DFT results

Li7Sn2 (space group Cmmm, orthorhombic), +1% strain applied along the [010] axis by rev-vdW-DF2 -> DOS within ~0.4 eV of E_F 0.177 states/eV per atom, strain energy 0.297 meV atom⁻¹, stress along the uniaxial loading direction (positive for tension) 0.564 GPa
MnFe2Pt3Ni6 (space group Pmm2, orthorhombic), [001]–[100] shear strain: +3% by GGA-PBEsol -> DOS within ~0.4 eV of E_F 0.857 states/eV per atom, degree of spin polarisation around E_F -30.01 %, maximum local spin moment 3.349 μB, strain energy 4.725 meV atom⁻¹, shear stress σ_s 4.174 GPa
NbMnP (space group Pnma, orthorhombic) by GGA-PBE -> DOS within ~0.4 eV of E_F 0.814 states/eV per atom, degree of spin polarisation around E_F -40.20 %, maximum local spin moment 1.098 μB; vs measured: ordered moment = 1.2 μB (orthorhombic Pnma, for Mn, earlier magnetic structure determination)
Ge3Sb4 (space group Fd-3m) by r2SCAN meta-GGA -> DOS within ~0.4 eV of E_F 0.641 states/eV per atom, c11 53.90 GPa, c12 50.67 GPa, c44 -0.26 GPa
ordered NbTe0.5Se0.5 (space group P3m1, trigonal) by rVV10 -> DOS within ~0.4 eV of E_F 0.903 states/eV per atom
NbW2Mo3S6Se6 (space group P-62m, hexagonal) by GFN1-xTB (tight binding) -> DOS within ~0.4 eV of E_F 0.293 states/eV per atom
Fe2Co2PtNi (space group Amm2, orthorhombic), (001) biaxial strain, ε = +2% by vdW-DF -> DOS within ~0.4 eV of E_F 0.945 states/eV per atom, degree of spin polarisation around E_F -61.27 %, maximum local spin moment 2.817 μB
Hf4Zr4C3N5 (space group Cm, monoclinic), [100]–[010] shear strain: +5.4% by vdW-DF-C09 -> DOS within ~0.4 eV of E_F 0.259 states/eV per atom, strain energy 23.55 meV atom⁻¹, shear stress σ_s 11.62 GPa